Simulation summary

With PET-OMAD-S (machine-learned potential), we obtain for Al<sub>3</sub>InP<sub>4</sub> (P-4m2, #115) a volume of 21.6 Å³ per atom. Calculations on CsCl-type AgMg (pressure: 15 GPa) with DFT-PBEsol (remark: without LO-TO splitting) yield a highest-frequency Γ mode without LO–TO splitting of 271 cm-1. With PET-OMat-S+D3(BJ) (machine-learned potential), we obtain for cubic BAs (F-43m) (-1.5% biaxial strain in the (001) plane) a direction-averaged lattice contribution to the thermal conductivity at room temperature of 1097 W/m-K, a κ<sub>lat</sub> ⊥ c at room temperature of 1092 W/m-K, a κ<sub>L</sub> along the c axis at room temperature of 1108 W/m-K and a Tr(κ<sub>L</sub>)/3 at room temperature with zero isotopic mass variance of 1232 W/m-K. As measured, unstrained BAs (zincblende, F-43m) has a thermal conductivity of 1300 W/(m K) (single crystal, 298 K), a thermal conductivity of 1300 W/(m K) (single crystal, 298 K, nearly defect-free) and a thermal conductivity of 1200 W/(m K) (single crystal, two-step CVT growth). With PBE+D3(BJ), we obtain for rock-salt NaCl (Fm-3m, #225) (pressure: 4 GPa) a volume of 19.6 Å³ per atom. Measurements on NaCl (Fm-3m) at ambient pressure find a volume of 22.19 Å³/atom (diffraction). With PET-OMat-S (machine-learned potential), we obtain for PdNi<sub>3</sub> (P6<sub>3</sub>/mmc, #194) a bulk modulus B<sub>0</sub> of 187 GPa. Calculations on RhRu (P3m1) with DFT-PBEsol yield an electrical resistivity at 300 K of 9.4 uOhm cm. With MACE-MPA-0 (machine-learned potential), we obtain for TiRu<sub>2</sub>Ta<sub>3</sub> (P4/mmm, #123) a volume of 16.4 Å³ per atom. Calculations on Ag<sub>3</sub>Ni (P-6m2, #187) with DFT-PBEsol yield a heat of formation of 0.17 eV per atom.